## Ni3Al2 (Fdd2, no. 43)
EAM (force field) results
lowest optical phonon at the zone centre (negative if imaginary): 71.21 cm⁻¹

## HfN (P63/mmc, no. 194), substitutional C impurity at the N site, substituted fraction x = 1/16
HSE results
density of states within about 0.4 eV of the Fermi level: 0.123 states/eV per atom

## Mg3HfZr12 (P4/mmm, no. 123), neutral antisite Mg on the Zr sublattice (site 5 of 5), relative to the pure elements, supercell of 32 atoms
PET-OMat-S (machine-learned potential) results
formation energy: 0.39 eV

## Ga2Si2O7 (P21/c, no. 14)
HSE results
computed smallest direct gap: 5.844 eV

## In2PAs (P4/mmm, no. 123), (110) slab, thickness t = 13.9 Å
GGA-PBEsol results
surface energy: 0.46 J/m2

## wurtz-stannite Ag2CdSiS4, substitutional vanadium impurity at the Cd site, substituted fraction x = 1/4
BEEF-vdW results
computed widest gap near the Fermi level: 0.344 eV
computed gap between filled and empty levels: 0.344 eV
measured: undoped Ag2CdSiS4 (Pmn21): band gap = 2.56 eV (powder, diffuse reflectance)

## SrAg2Te2 (P-3m1, no. 164), (10-11) slab, thickness t = 10.6 Å
r²SCAN results
ionization potential: 4.56 eV

## PdAgSn2, thin film exposing the (11-20) face, ca. 10 Å thick, outermost tin exchanged for gallium
optB88-vdW results
work function: 4.43 eV

## BaSr2Cu, thin film exposing the (11-20) face, film thickness ~9 Å, plane indexed on the ordered lattice, Eu replacing the outermost Ba atoms
r²SCAN results
work function: 2.76 eV

## VNi2Ga (P63/mmc, no. 194), neutral N interstitial, relative to the pure elements, supercell of 32 atoms
GGA-PBEsol results
formation energy: -0.63 eV

## clinopyroxene CaZnGe2O6 (C2/c, no. 15), (001) slab, thickness t = 7.9 Å
r²SCAN results
electron affinity: 3.41 eV

## Pt4NiAu (P4/mmm, no. 123)
r²SCAN results
density of states within about 0.2 eV of the Fermi level: 0.788 states/eV per atom
largest spin moment on one atom: 1.075 μB

## SnPbSe2 (Pmc21, no. 26)
r2SCAN-L results
computed band gap: 0.82 eV

## MgGa2GeN4 (I-42m, no. 121), (100) slab, thickness t = 4.6 Å
r2SCAN+SOC results
remark: doubtful: it includes the strain energy of another functional's geometry
surface energy: 3.23 J/m2

## Zr2TiPdTe8, neutral Ti-on-Zr antisite (site 1 of 2) in a sheet, 36-atom cell, from the pure elements
r2SCAN+D3(BJ) results
formation energy: 0.78 eV

## HfS2Cl2 (C2/m, no. 12), 2D sheet, 2L
optB86b-vdW results
electron affinity: 4.44 eV

## PtTe5, (100) film, about 10 Å thick
mTASK results
density of states within about 0.2 eV of the Fermi level: 0.529 states/eV per atom

## Ti4Co7Ge6 (Im-3m, no. 229), substitutional Sb impurity at the Co site (6-fold site), substituted fraction x = 1/14
DFT-LDA results
density of states within about 0.4 eV of the Fermi level: 1.049 states/eV per atom
spin polarisation near the Fermi level: 0.21 %
net spin moment of the cell: 0.139 μB
largest spin moment on one atom: 0.008 μB

## Cs4In2S5 (P-1, no. 2), substitutional K impurity at the Cs site (4-fold site), substituted fraction x = 1/16
LC-ωPBE+SOC results
computed widest gap near the Fermi level: 8.337 eV
computed gap between filled and empty levels: 8.337 eV

## hcp Ba, (10-10) slab, thickness t = 3.8 Å
TM results
remark: doubtful: it includes the strain energy of another functional's geometry
surface energy: 0.49 J/m2

## RbNa2Bi (Fm-3m, no. 225), (110) slab, thickness t = 8.5 Å
HSE results
electron affinity: 3.14 eV

## Sc8PdCu2 (C2/m, no. 12), (110) slab, thickness t = 13.4 Å
r²SCAN results
work function: 3.09 eV

## MgLaGa2Al (I-4m2, no. 119), neutral antisite Al on the Mg sublattice, relative to the pure elements, supercell of 25 atoms
PET-OMAD-S (machine-learned potential) results
formation energy: 0.09 eV

## In7P2As2Sb3 (P1, no. 1), neutral As monovacancy (site 1 of 2), relative to the pure elements, supercell of 28 atoms
MS-B86bl results
remark: doubtful: it includes the strain energy of another functional's geometry
formation energy: 2.36 eV

## PtCo7Si3Ge (Pm, no. 6), neutral B interstitial, relative to the pure elements, supercell of 24 atoms
PET-OMat-S (machine-learned potential) results
formation energy: 0.99 eV

## Au2Bi3 (P63/mmc, no. 194), neutral H interstitial, supercell of 30 atoms
GAM results
density of states within about 0.4 eV of the Fermi level: 0.376 states/eV per atom

## Zr2FePtSb2 (I-42d), neutral Fe interstitial, 24-atom cell, from the pure elements
GGA-PBEsol results
formation energy: 1.73 eV

## CaPtAl, thin film exposing the (100) face, ca. 7 Å thick, outermost aluminum exchanged for gallium
HISS+SOC results
density of states within about 0.2 eV of the Fermi level: 0.338 states/eV per atom

## In2GaP2Sb (Imm2, no. 44), substitutional Ge impurity at the Ga site, substituted fraction x = 1/5
GGA-PBEsol results
remark: doubtful: it relaxed to a cell whose proportions differ from the given one's by over 8%
substitution energy: 1.20 eV

## LaNiAgSi2 (P4/nmm), (100) surface, 8.3 Å film
DFT-LDA results
computed band gap: 0.00 eV

## TiNi3Al4 (I4/mmm, no. 139)
MEAM (force field) results
remark: doubtful: it relaxed to a cell whose proportions differ from the given one's by over 8%
bulk modulus: 149 GPa

## Sc3CoIn (P63/mmc), Rh substituting for Co, 1 in 6
SCAN+rVV10 results
remark: doubtful: it includes the strain energy of another functional's geometry
substitution energy: -1.08 eV